First-principles data

With DFT (r2SCAN), we obtain for L10 FeCo in P4/mmm, No. 123 a volume of 11.2 Å³ per atom. Measurements on FeCo (Pm-3m) find a volume of 11.66 Å³/atom (diffraction).
With PET-MAD-S 1.6+D3(BJ) (machine-learned potential), we obtain for CsMgH2F in P4/mmm a volume of 14.8 Å³ per atom.
With PET-MAD-S 1.6 (machine-learned potential), we obtain for YLiTe₂ in R3̄m, No. 166 a volume of 28.6 Å³ per atom.
Calculations on AuGaO2 in R-3m (at 15 GPa) with r2SCAN+rVV10 yield a volume of 11.1 Å³ per atom.
With PET-OMAD-S (machine-learned potential), we obtain for PbTlTeI in R3m, No. 160 a volume of 37.0 Å³ per atom.
Calculations on Zn₂Ag₄Ca₃Sr₃ in C2/m, No. 12 with r2SCAN+D3(BJ) yield a volume of 26.4 Å³ per atom.
Calculations on NiB4 in R-3m (+2% biaxial strain in the (0001) plane) with hybrid DFT (HSE06) yield a volume of 7.4 Å³ per atom.
With DFT (r2SCAN), we obtain for SnYCsCl₆ in P312, No. 149 (under biaxial strain of -1.5% in the (0001) plane) a volume of 37.8 Å³ per atom.
With DFT (PBEsol), we obtain for ZnMgI₂ in P6₃/mmc, No. 194 a volume of 40.0 Å³ per atom.
With DFT (r2SCAN), we obtain for M-yttrium tantalate (1.5 GPa) a volume of 12.2 Å³ per atom. Experimentally, YTaO4 (P2/c) at ambient pressure has a volume of 12.21 Å³/atom (diffraction).
Calculations on Pb₂Sn₂S₃Se in Cm, No. 8 with SevenNet-l3i5 (machine-learned potential) yield a volume of 26.9 Å³ per atom.
With DFT (PBEsol), we obtain for InGaY2N4 in R3m a volume of 15.6 Å³ per atom.
Calculations on AuGa2AlSb4 in C2/m with r2SCAN+SOC yield a volume of 24.0 Å³ per atom.
With MACE-MPA-0+D3(BJ) (machine-learned potential), we obtain for Al₂AgNaS₄ in I4̄, No. 82 a volume of 21.5 Å³ per atom.
Calculations on GaPdHf₂ in Fm3̄m, No. 225 with DFT (LDA) yield a volume of 17.4 Å³ per atom.
Calculations on Ca2AuIn in P4/mmm with DFT (r2SCAN) yield a volume of 25.9 Å³ per atom.
With DFT (r2SCAN), we obtain for Zn₂Au₃CdMg₂ in Immm, No. 71 a volume of 17.3 Å³ per atom.
With DFT (r2SCAN), we obtain for Au₃Ta₂ in Fmmm, No. 69 a volume of 17.4 Å³ per atom.
With DFT (r2SCAN), we obtain for In₄Au in Ccce, No. 68 a volume of 24.9 Å³ per atom.
With HSEsol+SOC, we obtain for PdPtRhY in Pmmm, No. 47 a volume of 16.2 Å³ per atom.
Calculations on laitakarite (Bi₄Se₃) (under biaxial strain of +3% in the (0001) plane) with rVV10 yield a volume of 32.6 Å³ per atom. As measured, unstrained Bi4Se3 (R-3m) has a volume of 30.08 Å³/atom (diffraction).
With hybrid DFT (HSE06), we obtain for MgHgTe2 in Pmn21 (at 1 GPa) a volume of 33.7 Å³ per atom.
With HISS, we obtain for In5NP4 in R3m (+3% uniaxial strain along [0001]) a volume of 23.4 Å³ per atom.
Calculations on Bi₂Mg₃CaN₆ in P1, No. 1 with vdW-DF3-opt1 yield a volume of 15.3 Å³ per atom.